PBEsol gives tetragonal WPdNi2 (space group I-4m2, No. 119) a bulk modulus of 270 GPa. vdW-DF2 predicts that Li6NO5I (space group F-43m) has a bulk modulus of 55 GPa. PBEsol predicts that rhombohedral NaTlBa2Br6 (space group R3, No. 146) has a bulk modulus of 16 GPa. PBEsol predicts that rhombohedral ScYS3 (space group R3c, No. 161) has a bulk modulus of 79 GPa. rVV10 predicts that monoclinic Hf3SnSe6Te2 (space group P2/m, No. 10) has a bulk modulus of 31 GPa. PET-MAD-S 1.6 (machine-learned potential) gives orthorhombic GaB2P3 (space group Imm2, No. 44) a bulk modulus of 131 GPa. PBEsol gives monoclinic Rb2CaThS4 (space group P2/m, No. 10) a bulk modulus of 41 GPa. PET-OMat-S (machine-learned potential) predicts that NiCuZnAl (space group P4mm) has a bulk modulus of 131 GPa. PBEsol gives tetragonal Sr3Sc2O7 (space group I4/mmm, No. 139) a bulk modulus of 115 GPa. PBEsol gives tetragonal AuCu2Zn (space group I4/mmm, No. 139) a bulk modulus of 155 GPa. HSE06 predicts that cubic ZrIrCuIn (space group F-43m, No. 216) has a bulk modulus of 164 GPa. PBEsol gives tetragonal ordered In0.5Al0.5Te (space group I4/mcm, No. 140) a bulk modulus of 28 GPa. PBEsol predicts that tetragonal CoNi2Zn3 (space group P4/mmm, No. 123) has a bulk modulus of 178 GPa. MACE-MPA-0 (machine-learned potential) predicts that FeRhNi4 (space group Amm2) has a bulk modulus of 199 GPa. PET-OMAD-S (machine-learned potential) gives orthorhombic Pd4Au (space group Immm, No. 71) a bulk modulus of 178 GPa. rVV10 predicts that triclinic CsTaOBrF3 (space group P1, No. 1) has a bulk modulus of 18 GPa. rVV10 gives monoclinic Hg2C2P3N (space group P21, No. 4) a bulk modulus of 16 GPa. r2SCAN gives cubic Ca3NF3 (space group Pm-3m, No. 221) a bulk modulus of 82 GPa. HSE06 predicts that tetragonal SrMg2PtPb (space group I4mm, No. 107) has a bulk modulus of 50 GPa. PET-OMat-S (machine-learned potential) predicts that hexagonal ordered LaZn0.5Cd1.5 (space group P-6m2, No. 187) has a bulk modulus of 45 GPa. r2SCAN gives orthorhombic MgCa2S3 (space group Immm, No. 71) a bulk modulus of 66 GPa. GAM gives trigonal Rb3HCl2 (space group P-3m1, No. 164) a bulk modulus of 15 GPa. MACE-MPA-0 (machine-learned potential) predicts that trigonal CsKPH (space group P3m1, No. 156) has a bulk modulus of 11 GPa. PBEsol predicts that tetragonal Mg4LaCd (space group P4/mmm, No. 123) has a bulk modulus of 40 GPa. HSEsol gives tetragonal Ti3Fe2Zn (space group P4/mmm, No. 123) a bulk modulus of 189 GPa. PBEsol predicts that InGa2Sb3 (space group P63mc) has a bulk modulus of 47 GPa. PET-OMat-S (machine-learned potential) gives NbTiSi (space group Fmmm) a bulk modulus of 159 GPa. PBEsol gives CdHg3Se2STe (space group Cm) a bulk modulus of 50 GPa. PET-OMAD-S (machine-learned potential) gives rhombohedral BaPdZn2 (space group R-3m, No. 166) a bulk modulus of 50 GPa. PBEsol gives monoclinic ordered Ba1.5Sr0.5ZnPSb (space group Pm, No. 6) a bulk modulus of 32 GPa. r2SCAN predicts that hexagonal MoP (space group P-6m2, No. 187) has a bulk modulus of 229 GPa. Measurements on MoP (P-6m2) find a bulk modulus of 213 GPa (WC-type hexagonal, powder, 300 K, high-pressure synchrotron XRD). PBEsol predicts that MgZr2Au (space group P4mm) has a bulk modulus of 84 GPa.